Computed values

t-ZrO2 (101), 5.9 Å film | r²SCAN+D3(BJ) | computed smallest direct gap: 4.461 eV [experiment: ZrO2 (tetragonal, P42/nmc): smallest direct gap = 5.87 eV (film, nanostructure, 5 nm layers in Al2O3 nanolaminate, Al2O3 absorption subtracted, optical transmission and reflection)]
monoclinic MgSn2O3 (010) (P21/m, no. 11), 8.0 Å film | PBE0@PBE | computed smallest direct gap: 2.661 eV
tetragonal AgO4I (001) (I41/a, no. 88), 5.8 Å film | DFT (r2SCAN) | computed smallest direct gap: 1.448 eV
trigonal Cd2AsBr (11-20) (P3m1, no. 156), 8.9 Å film | hybrid DFT (HSE06) | computed smallest direct gap: 1.555 eV
monoclinic Bi4S3Te3 (C2/m, no. 12), nanosheet, 1 layer | hybrid DFT (HSE06) | computed smallest direct gap: 1.266 eV [experiment: bulk Bi2Te1.5S1.5 (alloy, R-3m): band gap = 0.2 eV (ARPES at 10-80 K)]
orthorhombic GeSiO4 (100) (Pmn21, no. 31), 4.2 Å film | HSE06@PBE | computed smallest direct gap: 1.943 eV
zinc-blende CdS (F-43m), (110) surface, 6.2 Å film | hybrid DFT (HSE06) | computed smallest direct gap: 2.819 eV [experiment: bulk CdS (sphalerite, F-43m): band gap = 2.4 eV]
rhombohedral Zn2PI (R3m, no. 160), nanosheet, 1 layer | HSE06@PBE | computed smallest direct gap: 2.144 eV
zinc-blende GaP (F-43m), (110) surface, 7.7 Å film | rSCAN | computed smallest direct gap: 2.167 eV [experiment: bulk GaP (F-43m): smallest direct gap = 2.77 eV (298 K, spectroscopic ellipsometry)]
orthorhombic Li2Bi2Se3S (100) (Imm2, no. 44), 5.6 Å film | DFT (LDA) | computed smallest direct gap: 0.889 eV
tetradymite-type Sb2SeTe2 (R-3m, no. 166), nanosheet, 1 layer | HSE06+D3(BJ) | computed smallest direct gap: 1.257 eV [experiment: bulk Sb2SeTe2 (R-3m): band gap = 0.34 eV (296 K, optical transmission)]
cubic CaF2 (111) (Fm-3m, no. 225), 15.7 Å film | hybrid DFT (HSE06) | computed smallest direct gap: 8.802 eV [experiment: bulk CaF2 (Fm-3m): smallest direct gap = 12.1 eV (far-UV reflectance)]
wurtzite InN (11-20), 7.1 Å film | HSEsol | computed smallest direct gap: 1.314 eV [experiment: bulk InN (P63mc): band gap = 0.7 eV (photoluminescence)]
orthorhombic Sb2Se3 (Pnma, no. 62), nanosheet, 4 layers | PBEsol+D3 | computed smallest direct gap: 0.806 eV [experiment: bulk Sb2Se3 (orthorhombic, Pnma): smallest direct gap = 1.17 eV (298 K)]
rhombohedral AlBNSb (11-20) (R3m, no. 160), 6.8 Å film | DFT-PBEsol | computed smallest direct gap: 0.381 eV
trigonal Ga2AlP3 (P3m1, no. 156) | DFT-PBEsol | computed smallest direct gap: 1.737 eV
alpha-GeTe (R3m, no. 160) | GLLB-SC | computed smallest direct gap: 0.775 eV
beta-InSe, nanosheet, 3 layers | HSE06@PBE | computed smallest direct gap: 1.448 eV [experiment: InSe (P63/mmc): band gap = 1.34 eV (as the energy of the lowest free exciton, at 17 K, by optical absorption, on a single crystal)]
orthorhombic KLiAu2S2 (010) (Amm2, no. 38), 8.8 Å film | HSE06@PBE (remark: doubtful: the cells may differ in a second way, such as a distortion that only some of them made, so their differences needn't come from the stated change) | computed smallest direct gap: 2.857 eV
trigonal NaLi2H3 (10-10) (P-3m1, no. 164), 10.5 Å film | HSE06@PBE | computed smallest direct gap: 3.408 eV
GeSi4 (C2/m) | DFT-PBE | computed smallest direct gap: 0.920 eV
monoclinic AlTaO4 (001) (C2/m, no. 12), 12.3 Å film | HSE06@PBE | computed smallest direct gap: 5.961 eV
4H-SiC (P63mc), (10-10) surface, 10.7 Å film, hydrogen-capped | HSE06@PBE | computed smallest direct gap: 3.572 eV [experiment: bulk SiC (cubic, F-43m): smallest direct gap = 6.0 eV (300 K)]
monoclinic SnGe5 (100) (C2/m, no. 12), 12.5 Å film, hydrogen-capped | HSEsol (remark: doubtful: the step to a band edge, which was taken from another method's bands, may not hold here) | computed smallest direct gap: 0.852 eV
hexagonal Cd3Se2Te (P63mc, no. 186) | DFT (r2SCAN) | computed smallest direct gap: 0.603 eV
monoclinic ZrSnS4 (P2/m, no. 10), nanosheet, 2 layers | r²SCAN+rVV10 | computed smallest direct gap: 1.255 eV
rhombohedral CdCl2 (R-3m, no. 166) | DFT (LDA) | computed smallest direct gap: 3.354 eV [experiment: band gap = 6.4 eV (single crystal, near-normal-incidence reflectance)]
trigonal WSeTe (P-3m1, no. 164), nanosheet, 1 layer | rSCAN | computed smallest direct gap: 1.460 eV
orthorhombic Al2SeS (100) (Pmn21, no. 31), 3.7 Å film | DFT-PBE | computed smallest direct gap: 2.310 eV
trigonal Mg2SSe (P3m1, no. 156) | DFT-PBE | computed smallest direct gap: 2.664 eV
rhombohedral CdZnS2 (R3m, no. 160) | DFT (r2SCAN) | computed smallest direct gap: 1.815 eV
Zn2Te3O8 (C2/c) | DFT-PBE | computed smallest direct gap: 3.248 eV